Computed values

* In3Ga4P6As (R3m), -3% biaxial strain in the (0001) plane: MACE-MPA-0+D3(BJ) (machine-learned potential) average volume per atom 22.1 Å3/atom
* Hg3Al3S3I2Br (P31m): PBEsol theoretical electronic band gap 1.05 eV
* ordered Ga0.5Al0.5As0.5Sb0.5 (P3m1), (0001) plane strained biaxially by -2.4%: HSE06 theoretical minimum direct band gap 1.057 eV
* In6GaP3As4 (R3m): HSE06 electron effective mass m* 0.05 mₑ
* Ba2InPO6 (Fm-3m), (001) plane strained biaxially by +0.75%: PET-OMat-S (machine-learned potential) average volume per atom 13.0 Å3/atom
* MgZnO2 (P-3m1), +1% uniaxial strain along [0001]: HSE06 theoretical electronic band gap 3.66 eV; vs expt.: MgZnO2 (alloy, P63mc): band gap = 4.5 eV (film)
* CaPbF6 (Fm-3m), 8 GPa: PBEsol average volume per atom 17.9 Å3/atom
* Al2CO (P-4m2): PBEsol on HSE06 bands with spin–orbit coupling hole mobility in the ab plane at 300 K 86.78 cm²/(V s), c-axis hole mobility at 300 K 11.35 cm²/(V s), μp (∥ strained plane, avg., 300 K) 86.78 cm²/(V s), hole mobility perpendicular to the strained plane at 300 K 11.35 cm²/(V s)
* BeCd2ZnTe4 (R3m): HSE06 theoretical minimum direct band gap 1.924 eV
* Li4OBrI (I4mm): HSE06+BSE binding energy of the lowest zero-momentum exciton 0.652 eV, energy of the lowest optically active exciton 4.837 eV, index of refraction at 589 nm (excitons included) 2.125
* NbPtAl2 (P4/mmm): WC theoretical electronic band gap 0.00 eV
* KAlSbH (R3m), (0001) plane strained biaxially by -1%: WC ΔE vs. the undeformed cell 1.262 meV atom⁻¹, mean in-plane stress (negative in compression) -0.875 GPa